Simulation summary

According to GW (G0W0@PBE), ordered W₀.₅Mo₀.₅S₂ (P6̄m2, #187) (at p = 6 GPa) has a theoretical band-gap energy of 0.89 eV. Measurements on W0.5Mo0.5S2 (alloy, P63/mmc) at ambient pressure find a band gap of 1.4 eV (photoluminescence at ambient conditions).